Computed values

| Formula | Symmetry | System | Method | Result | measured |
|---|---|---|---|---|---|
| As2S3 | P-1 | +0.5% uniaxial strain along [010] | r2SCAN+D3(BJ) | volume 24.7 Å³/atom | unstrained As2S3 (P-1): volume 24.42 Å³/atom (diffraction) |
| A15 Nb3Sn | Pm-3n, No. 223 | - | DFT-r2SCAN | volume 18.7 Å³/atom | volume 18.64 Å³/atom (diffraction) |
| Nb4TaC4 | I4/m, No. 87 | - | MACE-MPA-0 (machine-learned potential) | bulk modulus 267 GPa | - |
| Ca2Au5Al2 | P4/mmm, No. 123 | (100) in-plane biaxial strain of +1% | BLYP | volume 22.5 Å³/atom | - |